PET-MAD-S 1.6 (machine-learned potential) gives tetragonal AuPdLi in #115 ((2,2) superlattice) a bulk modulus B of 91 GPa.
EAM (force field) predicts that monoclinic Al2Ag3Cu3 in #11 ((2,2) superlattice) has a bulk modulus B of 111 GPa.
PET-OMat-S (machine-learned potential) gives IrSnS in P21/c a bulk modulus B of 129 GPa.
SevenNet-0 (machine-learned potential) predicts that wolframite-type magnesium molybdate in #13 has a bulk modulus B of 120 GPa.
EAM (force field) predicts that monoclinic Ni2Co3Fe3 in #13 ((2,2) superlattice) has a bulk modulus B of 153 GPa.
PET-OMat-S (machine-learned potential) predicts that tetragonal RhMn3Ti2Zr2 in #123 ((4,4) superlattice) (remark: doubtful: it relaxed to a cell whose proportions differ from the given one's by over 8%) has a bulk modulus B of 148 GPa.
PET-MAD-S 1.6 (machine-learned potential) gives tetragonal Pb2AgMgLa4 in #123 ((1,1) superlattice) a bulk modulus B of 47 GPa.
PET-OMat-S (machine-learned potential) gives tetragonal Al2NbTi in #123 ((2,2) superlattice) a bulk modulus B of 126 GPa.
PBEsol gives rhombohedral SnCeO4 in #166 ((2,2) superlattice) a bulk modulus B of 194 GPa.
PBEsol predicts that zinc-blende CdSe in F-43m has a bulk modulus B of 53 GPa. Experiment gives CdSe (wurtzite, P63mc) a bulk modulus of 53 GPa.
r2SCAN gives CdHgSe2 in P-4m2 (2 + 2 superlattice) a bulk modulus B of 51 GPa.
PBEsol predicts that cubic SnPb3O in #221 has a bulk modulus B of 61 GPa.
SevenNet-l3i5 (machine-learned potential) predicts that Pt4CuAuIn2 in P4/mmm (1 + 1 superlattice) has a bulk modulus B of 168 GPa.
Stillinger-Weber (force field) gives tetragonal Zn4S2SeTe in #82 a bulk modulus B of 82 GPa.
PET-OMAD-S (machine-learned potential) gives orthorhombic PbMgBa in #62 a bulk modulus B of 28 GPa.
PBEsol gives tetragonal Zn2RhMn in #123 a bulk modulus B of 152 GPa.
PET-OMat-S (machine-learned potential) gives tetragonal In2Ni2Co2CdMg in #115 ((1,1) superlattice) a bulk modulus B of 112 GPa.
PET-OMat-S (machine-learned potential) predicts that MnFeCo2Si2 in P21/c (2 + 2 superlattice) has a bulk modulus B of 170 GPa.
SevenNet-l3i5 (machine-learned potential) gives tetragonal KLuF4 in #123 a bulk modulus B of 69 GPa.
PET-OMAD-S (machine-learned potential) predicts that HfZrSiGeSe8 in I-4 (1 + 1 superlattice) has a bulk modulus B of 83 GPa.
MACE-MPA-0 (machine-learned potential) predicts that triclinic SrBaO4 in #2 ((2,2) superlattice) has a bulk modulus B of 73 GPa.
PBEsol predicts that trigonal AlCsAsH in #156 has a bulk modulus B of 35 GPa.
PBEsol predicts that orthorhombic Pt2NiCo in #47 ((1,1) superlattice) has a bulk modulus B of 253 GPa.
PET-OMat-S (machine-learned potential) gives tetragonal Al4Co2Mn in #123 (remark: not the ground state) a bulk modulus B of 140 GPa.
PBEsol gives trigonal BeMgCa2Sb2H2 in #156 ((1,1) superlattice) a bulk modulus B of 45 GPa.
PET-OMat-S (machine-learned potential) predicts that trigonal ZnMnSr2O2SeS in #156 ((1,1) superlattice) has a bulk modulus B of 56 GPa.
PET-OMat-S (machine-learned potential) predicts that trigonal Hf2YN3 in #164 has a bulk modulus B of 220 GPa.
MACE-MPA-0 (machine-learned potential) gives rhombohedral Cd2Hg2S2TeSe in #160 ((1,1) superlattice) a bulk modulus B of 40 GPa.
WC gives tetragonal ZnMgSr2P2F2 in #115 ((1,1) superlattice) a bulk modulus B of 60 GPa.
SevenNet-l3i5 (machine-learned potential) predicts that monoclinic GaInAg2O4 in #10 ((1,1) superlattice) has a bulk modulus B of 118 GPa.
MACE-MPA-0 (machine-learned potential) gives orthorhombic Ru2Mn2ScLuSi2Ge2 in #21 ((1,1) superlattice) a bulk modulus B of 134 GPa.
PBEsol gives Ru4SiGe in Pmc21 (1 + 1 superlattice) a bulk modulus B of 273 GPa.